According to HSE06, K3MgZn2Sb3O12 (C2) has a computed lowest direct bandgap of 3.982 eV.
Measurements on unstrained SrO (NaCl type, Fm-3m) find a smallest direct gap of 5.79 eV (single crystal, 2 K, direct gap at X point). According to HSE06, strontium monoxide (SrO) (P63/mmc) (ε_biax = -1% in the (11-20) plane) has a computed lowest direct bandgap of 4.568 eV, a median optical transition energy of 10.64 eV, a strain energy per atom of 1.894 meV per atom and an avg. in-plane stress (+ = tension) of -2.051 GPa.
At the HSE06 level, BeZnGe2As4 (I-42m) shows a computed lowest direct bandgap of 0.745 eV.
At the HSE06+D3 level, carbon bisulfide (CS2) (P42/mnm) (at 2 gigapascals) shows a computed lowest direct bandgap of 3.510 eV.
At the r2SCAN level, ScInGaCoO6 (R3) shows a computed lowest direct bandgap of 2.252 eV.
At the TASK level, Ga7AlS8 (P3m1) (+2% biaxial strain in the (0001) plane) shows a computed lowest direct bandgap of 2.475 eV.
According to DD-PBE0, GaIn3AlN5 (Imm2) has a computed lowest direct bandgap of 1.309 eV.
At the GW (G0W0 from r2SCAN) level, iodine(V) fluoride (IF5) (Cmc21) (at 4 gigapascals) shows a computed lowest direct bandgap of 8.030 eV.
In the lab, unstrained CuSbS2 (orthorhombic chalcostibite, Pnma) shows a smallest direct gap of 1.41 eV (powder, UV-VIS-NIR diffuse reflectance). According to HSE06, chalcostibite CuSbS2 (Pnma) (-2.4% uniaxial strain along [010]) has a computed lowest direct bandgap of 1.925 eV, a strain energy per atom of 3.385 meV per atom and a stress along the uniaxial loading direction (positive for tension) of -2.091 GPa.
At the GW (G0W0 from PBEsol) level, GaAl4BP6 (Cm) (+1% uniaxial strain along [010]) shows a computed lowest direct bandgap of 1.826 eV.
According to HSE06, RbCuF6 (R-3m) (lattice parameters set to RbAgF6 values) has a computed lowest direct bandgap of 2.669 eV and a direction-averaged hole mass mh (harmonic mean) of 5.450 m0.
As measured, Cd0.8Zn0.2O (alloy, Fm-3m) has an optical gap of 2.52 eV (film, Optical gap). At the HSE06 level, Cd4ZnO5 (R3m) (at 2 gigapascals) shows a computed lowest direct bandgap of 1.064 eV and a median optical transition energy of 5.030 eV.
At the GW (G0W0 from r2SCAN) level, HgZn3S4 (P3m1) (ε_biax = +2% in the (0001) plane) shows a computed lowest direct bandgap of 1.936 eV.
At the r2SCAN+D3(BJ) level, SrCaP4O8 (Cm) shows a computed lowest direct bandgap of 3.839 eV.
According to HSE06, Cd4OS3 (Pmn21) (-3% uniaxial strain along [100]) has a computed lowest direct bandgap of 1.689 eV, a strain energy per atom of 3.560 meV per atom and a stress along the uniaxial loading direction (positive for tension) of -1.636 GPa.
At the r2SCANh level, C8H26Al2N4 (P-1) (+2% biaxial strain in (001), no Poisson relaxation) shows a computed lowest direct bandgap of 4.947 eV.
According to HSE06+D3(BJ), C2H8ClNOGe (P-1) (lattice parameters set to C2H8ClNOSi values) has a computed lowest direct bandgap of 5.529 eV.
According to HSE06, Li2CaPbCl6 (R3) ([0001] axis strained by +3%, remaining dimensions unchanged) has a computed lowest direct bandgap of 5.428 eV, a strain energy per atom of 2.042 meV per atom and a stress along the uniaxial loading direction (positive for tension) of 0.676 GPa.
According to HSE06, Mg3Cd2ZnS6 (P-4m2) has a computed lowest direct bandgap of 3.316 eV and a direction-averaged hole mass mh (harmonic mean) of 0.589 m0.
At the N12 level, Ga2Al3P5 (Cm) ([100] axis strained uniaxially by +0.75%) shows a computed lowest direct bandgap of 2.241 eV.
At the BEEF-vdW level, ZrSn2PtSe8 (P2/m) (at 2 gigapascals) (remark: doubtful: the gap is so narrow that the bands may be crossed or inverted) shows a computed lowest direct bandgap of 0.370 eV.
According to rVV10, C18H14O2S2 (P-1) (at 2 GPa) has a computed lowest direct bandgap of 0.972 eV.
According to r2SCAN, BeZn3Se4 (P-43m) ([001] axis strained uniaxially by -3%) has a computed lowest direct bandgap of 2.420 eV.
According to TASK, beta-caesium lead bromide ([100] axis strained uniaxially by -3%) has a computed lowest direct bandgap of 3.156 eV.